Calculated properties

Compound; Space group; System; Method; Remark; Result; experimental value
melonite (NiTe₂); -; -; DFT-PBE; -; DOS near E_F (about ±0.2 eV) 0.555 states/eV per atom; -
SnGe₇Si₄; No. 8; -2.25% biaxial (010) strain at constant perpendicular cell length; GFN1-xTB (tight binding); -; "E_strained − E_unstrained 13.95 meV/atom; mean in-plane stress σ_∥ (positive = tensile) -4.322 GPa"; -
ordered VW₀.₅Mo₀.₅Si₄; No. 35; -; PET-OMAD-S (machine-learned potential); -; formation energy from the elements -0.5 eV per atom; -
β′-AuZn; -; -; DFT (r2SCAN); -; "DOS near E_F (about ±0.2 eV) 0.224 states/eV per atom; mean carrier speed at the Fermi energy 15.51 10⁵ m/s; G_VRH 22.84 GPa; Hill-averaged Young's modulus 64.89 GPa; elastic constant C11 143.8 GPa; elastic constant C12 132.4 GPa"; C11 147.4 GPa (single crystal, experiment), C12 126.3 GPa (single crystal, ultrasonic pulse echo)
ordered AlAs₀.₆Sb₀.₄; No. 160; -; DFT-PBEsol; -; atomic volume 26 Å3/atom; -
Cs4K2Mn2O5; C2/m; -; PBE+U; -; "a 7.250 Å; unit-cell parameter b 12.51 Å; c-axis length 7.231 Å; ∠(a, c) of the conventional cell 90.00 deg"; -
strontium lutetium copper sulfide SrLuCuS₃; No. 63; -; DFT-PBEsol; -; atomic volume 20 Å3/atom; volume 21.15 Å³/atom (298 K, diffraction)
copper iron vanadium oxide CuFeV₂O₆; No. 146; -; PBE+U; -; "a 5.090 Å; c-axis length 13.97 Å"; -
ordered Ba₀.₅Sr₀.₅MnO₃; No. 187; -; DFT-PBE; "not the ground state; doubtful: the gap is so narrow that the bands may be inverted"; electron effective mass m* 0.83 m0; -
intermetallic Ru₂Rh; No. 15; -; TPSS; -; DOS near E_F (about ±0.2 eV) 0.842 states/eV per atom; -
titanium silicide TiSi₂; No. 225; -; DFT-PBEsol; -; formation energy from the elements 0.1 eV per atom; TiSi2 (Fddd): formation enthalpy -42.9 kcal/mol (298 K)
ordered In₀.₅Ga₀.₂₅Al₀.₂₅As₀.₅P₀.₅; No. 25; under +4.5% shear between [100] and [010]; DFT (LDA); -; electron effective mass m* 0.07 m0; -